We ran HSE06 on Ag3PO4 [I-42m] and found that its D_calc is 5.945 g cm⁻³, its average nearest-neighbor distance ⟨dNN⟩ is 1.854 angstrom, its length of lattice vector a is 4.924 angstrom, its lattice parameter c is 9.646 angstrom and its ⟨d⟩ from the Ag site to its 4 NNs is 2.371 angstrom. Experimentally, Ag3PO4 (P-43n) has a density of 6.37 g/cm³.

When HfTa3Pd2Si4 [Cm] is calculated with r2SCAN, the D_calc is 11.34 g cm⁻³, the average nearest-neighbor distance ⟨dNN⟩ is 2.483 angstrom, the length of lattice vector a is 8.616 angstrom, the lattice constant b is 5.240 angstrom, the lattice parameter c is 7.555 angstrom and the conventional unit cell angle β is 116.0 deg.

When AlGa3P3Sb [Amm2, no. 38] is calculated with r2SCAN, the D_calc is 4.179 g cm⁻³, the average nearest-neighbor distance ⟨dNN⟩ is 2.402 angstrom, the length of lattice vector a is 3.980 angstrom, the lattice constant b is 7.979 angstrom, the lattice parameter c is 11.28 angstrom and the ⟨d⟩ from the Sb site to its 4 NNs is 2.558 angstrom.

We ran r2SCAN on AuK3Se2 [R-3c, no. 167] and found that its D_calc is 3.747 g cm⁻³, its average nearest-neighbor distance ⟨dNN⟩ is 2.873 angstrom, its length of lattice vector a is 8.922 angstrom, its lattice parameter c is 18.21 angstrom and its ⟨d⟩ from the K site to its 6 NNs is 3.395 angstrom. Experimentally, it has a = 8.903, c = 18.09 Å (diffraction).

We ran HSE06 on HgRb2Te [Fm-3m, no. 225] and found that its D_calc is 5.023 g cm⁻³, its average nearest-neighbor distance ⟨dNN⟩ is 3.770 angstrom, its length of lattice vector a is 8.707 angstrom and its ⟨d⟩ from the Rb site to its 8 NNs is 3.770 angstrom.

When Au2ZnGeS2Se2 [C2, no. 5] is calculated with r2SCAN, the D_calc is 6.494 g cm⁻³, the average nearest-neighbor distance ⟨dNN⟩ is 2.338 angstrom, the length of lattice vector a is 11.53 angstrom, the lattice constant b is 6.215 angstrom, the lattice parameter c is 6.538 angstrom and the conventional unit cell angle β is 124.6 deg.

We ran r2SCAN on Ga7NAs6 [R3, no. 146] and found that its D_calc is 5.464 g cm⁻³, its average nearest-neighbor distance ⟨dNN⟩ is 2.276 angstrom, its length of lattice vector a is 10.26 angstrom, its lattice parameter c is 9.520 angstrom and its mean first-shell distance ⟨R⟩ for the Ga site is 2.323 angstrom.

When alpha-Sn (biaxially strained by +2.4% in the (001) plane) is calculated with r2SCAN, the D_calc is 5.431 g cm⁻³, the average nearest-neighbor distance ⟨dNN⟩ is 2.869 angstrom, the shortest Sn–neighbor distance in the first coordination shell is 2.869 angstrom, the distance from Sn to its farthest first-shell neighbor is 2.869 angstrom and the out-of-plane strain ε⊥ for the (001) orientation is -2.271 %. As measured, unstrained Sn (grey, diamond, Fd-3m) has a density of 5.75 g/cm³ (298 K).

We ran r2SCAN on Zn3Hg2S2Te3 [R3m, no. 160] and found that its D_calc is 6.325 g cm⁻³, its average nearest-neighbor distance ⟨dNN⟩ is 2.506 angstrom, its length of lattice vector a is 4.259 angstrom and its ⟨d⟩ from the Hg site to its 4 NNs is 2.716 angstrom.

When cubic TaC (biaxially strained by -1.6% in the (110) plane) is calculated with r2SCAN, the D_calc is 14.73 g cm⁻³, the average nearest-neighbor distance ⟨dNN⟩ is 2.195 angstrom, the shortest C–neighbor distance in the first coordination shell is 2.195 angstrom, the distance from C to its farthest first-shell neighbor is 2.226 angstrom and the out-of-plane strain ε⊥ for the (110) orientation is 1.121 %. When unstrained TaC (cubic, Fm-3m) is measured, the density is 14.5 g/cm³ (293 K).

We ran r2SCAN on Bi2Sc3Se [Immm, no. 71] and found that its D_calc is 7.031 g cm⁻³, its average nearest-neighbor distance ⟨dNN⟩ is 2.866 angstrom, its length of lattice vector a is 4.094 angstrom, its lattice constant b is 5.872 angstrom, its lattice parameter c is 12.41 angstrom and its ⟨d⟩ from the Bi site to its 6 NNs is 2.964 angstrom.

We ran r2SCAN on MoCoN2 [P6_3/mmc, no. 194] and found that its D_calc is 7.919 g cm⁻³, its average nearest-neighbor distance ⟨dNN⟩ is 2.120 angstrom, its length of lattice vector a is 2.886 angstrom, its lattice parameter c is 10.63 angstrom and its ⟨d⟩ from the Co site to its 6 NNs is 2.155 angstrom.

When GaIn3P2Sb2 [C2, no. 5] is calculated with HSE06, the D_calc is 5.252 g cm⁻³, the average nearest-neighbor distance ⟨dNN⟩ is 2.530 angstrom, the length of lattice vector a is 13.54 angstrom, the lattice constant b is 6.129 angstrom, the lattice parameter c is 6.118 angstrom and the conventional unit cell angle β is 116.3 deg.

When Cd3MgSeS3 [Amm2, no. 38] is calculated with HSE06, the D_calc is 4.348 g cm⁻³, the average nearest-neighbor distance ⟨dNN⟩ is 2.529 angstrom, the length of lattice vector a is 4.172 angstrom, the lattice constant b is 8.344 angstrom, the lattice parameter c is 11.78 angstrom and the average distance from S to its 4 nearest neighbors is 2.534 angstrom.

When Hg2SeS [P1, no. 1] is calculated with r2SCAN+D3(BJ), the D_calc is 8.394 g cm⁻³, the average nearest-neighbor distance ⟨dNN⟩ is 2.436 angstrom, the length of lattice vector a is 4.260 angstrom, the lattice constant b is 7.375 angstrom, the lattice parameter c is 10.56 angstrom and the average distance from Se to its 2 nearest neighbors is 2.499 angstrom.

When InLiSn [F-43m] is calculated with r2SCAN, the D_calc is 5.838 g cm⁻³, the average nearest-neighbor distance ⟨dNN⟩ is 2.811 angstrom, the length of lattice vector a is 6.492 angstrom and the ⟨d⟩ from the Li site to its 8 NNs is 2.811 angstrom. Experimentally, InLiSn (F-43m) has a = 6.676 Å (MgAgAs type).

We ran PBEsol on Co4Rh5Ir [Cmmm, no. 65] (remark: not the ground state) and found that its D_calc is 12.69 g cm⁻³, its average nearest-neighbor distance ⟨dNN⟩ is 2.549 angstrom, its length of lattice vector a is 3.712 angstrom, its lattice constant b is 17.91 angstrom, its lattice parameter c is 3.712 angstrom and its average distance from Rh to its 12 nearest neighbors is 2.611 angstrom.

When InAu3 [Pm-3m, no. 221] is calculated with r2SCAN, the D_calc is 15.92 g cm⁻³, the average nearest-neighbor distance ⟨dNN⟩ is 2.964 angstrom, the length of lattice vector a is 4.191 angstrom and the ⟨d⟩ from the Au site to its 12 NNs is 2.964 angstrom.

When TaMo4VC3 [P3m1] is calculated with PBEsol, the D_calc is 9.846 g cm⁻³, the average nearest-neighbor distance ⟨dNN⟩ is 2.089 angstrom, the length of lattice vector a is 3.021 angstrom, the lattice parameter c is 13.90 angstrom and the ⟨d⟩ from the Mo site to its 3 NNs is 2.100 angstrom.

We ran PBEsol on In6P3SbAs2 [C2/m, no. 12] and found that its D_calc is 6.553 g cm⁻³, its average nearest-neighbor distance ⟨dNN⟩ is 2.726 angstrom, its length of lattice vector a is 6.793 angstrom, its lattice constant b is 11.79 angstrom, its lattice parameter c is 7.040 angstrom and its conventional unit cell angle β is 108.8 deg.

When Cu6TiIr [P4/mmm, no. 123] is calculated with r2SCAN, the D_calc is 10.28 g cm⁻³, the average nearest-neighbor distance ⟨dNN⟩ is 2.585 angstrom, the length of lattice vector a is 3.755 angstrom, the lattice parameter c is 7.117 angstrom and the ⟨d⟩ from the Ti site to its 12 NNs is 2.612 angstrom.

When Pb3ZnSe2Te2 [R-3m] is calculated with HSE06, the D_calc is 7.889 g cm⁻³, the average nearest-neighbor distance ⟨dNN⟩ is 3.033 angstrom, the length of lattice vector a is 4.325 angstrom, the lattice parameter c is 42.88 angstrom and the ⟨d⟩ from the Zn site to its 6 NNs is 2.830 angstrom.

When Sc3HF2Br3I3 [Cm] is calculated with r2SCAN+D3(BJ), the D_calc is 4.846 g cm⁻³, the average nearest-neighbor distance ⟨dNN⟩ is 2.511 angstrom, the length of lattice vector a is 6.557 angstrom, the lattice constant b is 11.36 angstrom, the lattice parameter c is 7.629 angstrom and the conventional unit cell angle β is 106.6 deg.

We ran PBEsol on hcp Ga and found that its D_calc is 6.492 g cm⁻³, its average nearest-neighbor distance ⟨dNN⟩ is 2.909 angstrom, its length of lattice vector a is 2.909 angstrom, its lattice parameter c is 4.868 angstrom and its ⟨d⟩ from the Ga site to its 12 NNs is 2.933 angstrom. When Ga (face-centred orthorhombic, Cmce) is measured, the density is 5.91 g/cm³ (293 K).

When Rh2IrTa3Zr6 [Cmmm, no. 65] is calculated with r2SCAN, the D_calc is 10.87 g cm⁻³, the average nearest-neighbor distance ⟨dNN⟩ is 2.875 angstrom, the length of lattice vector a is 4.666 angstrom, the lattice constant b is 13.99 angstrom, the lattice parameter c is 6.967 angstrom and the average distance from Rh to its 8 nearest neighbors is 2.850 angstrom.

We ran r2SCAN on Mg2SeS [P-4m2, no. 115] ((2,2) superlattice) and found that its D_calc is 2.726 g cm⁻³, its average nearest-neighbor distance ⟨dNN⟩ is 2.498 angstrom, its length of lattice vector a is 4.104 angstrom, its lattice parameter c is 11.55 angstrom, its average distance from Se to its 4 nearest neighbors is 2.556 angstrom and its average distance from S to its 4 nearest neighbors is 2.464 angstrom.

We ran r2SCAN on MoTi [Fd-3m, no. 227] and found that its D_calc is 7.514 g cm⁻³, its average nearest-neighbor distance ⟨dNN⟩ is 2.743 angstrom, its length of lattice vector a is 6.335 angstrom and its ⟨d⟩ from the Ti site to its 8 NNs is 2.743 angstrom.

When Au3VY2 [R-3m, no. 166] is calculated with r2SCAN, the D_calc is 10.93 g cm⁻³, the average nearest-neighbor distance ⟨dNN⟩ is 2.909 angstrom, the length of lattice vector a is 5.670 angstrom, the lattice parameter c is 13.42 angstrom and the ⟨d⟩ from the Au site to its 12 NNs is 3.047 angstrom.

When Zr2PdSi2 [Immm] is calculated with r2SCAN, the D_calc is 6.746 g cm⁻³, the average nearest-neighbor distance ⟨dNN⟩ is 2.557 angstrom, the length of lattice vector a is 3.808 angstrom, the lattice constant b is 5.406 angstrom, the lattice parameter c is 8.250 angstrom and the ⟨d⟩ from the Pd site to its 4 NNs is 2.435 angstrom.

When SnMoScN [P-6m2, no. 187] is calculated with r2SCAN, the D_calc is 7.319 g cm⁻³, the average nearest-neighbor distance ⟨dNN⟩ is 2.371 angstrom, the length of lattice vector a is 3.223 angstrom, the lattice parameter c is 13.80 angstrom and the ⟨d⟩ from the Mo site to its 3 NNs is 2.167 angstrom.

When Ti2TaS5Se [P3m1, no. 156] is calculated with rVV10, the D_calc is 4.713 g cm⁻³, the average nearest-neighbor distance ⟨dNN⟩ is 2.487 angstrom, the length of lattice vector a is 3.391 angstrom, the lattice parameter c is 18.25 angstrom and the ⟨d⟩ from the Ti site to its 6 NNs is 2.494 angstrom.

We ran r2SCAN on AlGa3SbAs3 [Pm, no. 6] and found that its D_calc is 4.991 g cm⁻³, its average nearest-neighbor distance ⟨dNN⟩ is 2.477 angstrom, its length of lattice vector a is 6.724 angstrom, its lattice constant b is 4.081 angstrom, its lattice parameter c is 7.065 angstrom and its conventional unit cell angle β is 90.01 deg.